Q: What does r2SCAN give for Mg2Cu in P6222 (+1% uniaxial strain along [1-100])?
A: The cell volume per atom is 18 A^3/atom.
Experiment gives unstrained Mg2Cu (Fddd) a volume of 18.22 Å³/atom (diffraction).

Task: estimate the PBEsol result for Ga2InAs3 in Imm2 (remark: doubtful: it includes the strain energy of another functional's geometry).
Answer: formation energy -0.3 eV atom⁻¹